First-principles data

Compound, Space group, Method, Volume [Å³/atom], experiment
TiRhAl, P6₃/mmc, DFT-r2SCAN, 15, -
Cs2NiH6, Fm-3m, DFT-r2SCAN, 19, -
Tl₂ZnBr₃Cl, P2₁/m, r2SCAN+rVV10, 31, -
Zn₁₅In, P6̄m2, DFT-r2SCAN, 16, -
YZn₄Si₂, Cmmm, DFT-r2SCAN, 16, -
Sr₄FeOsO₈, Cmmm, r2SCAN+U, 14, -
SrReO₂N, Pmma, DFT-r2SCAN, 12, -
Fr₂KAl₃F₁₂, R3̄m, DFT-r2SCAN, 15, -
Sr₃ZnSi₂, P2₁/c, DFT-r2SCAN, 33, -
AgFeOSe, P4/nmm, DFT-r2SCAN, 17, -
C₆H₁₂Cl₂MnN₄O₂, P2₁/c, r2SCAN+rVV10, 11, "volume = 10.96 Å³/atom (100 K, diffraction)"
K₂TlInI₄, P2/m, r2SCAN+rVV10, 43, -
Ta2Pd3S8, Pbam, DFT-r2SCAN, 21, -
C₁₀H₁₀Cl₂HgN₆O₂, P1̄, r2SCAN+rVV10, 11, "volume = 11.54 Å³/atom (298 K, diffraction)"
KBaI₂Br, Cmcm, r2SCAN+rVV10, 43, -
La3Pt4Si4, Immm, DFT-r2SCAN, 20, -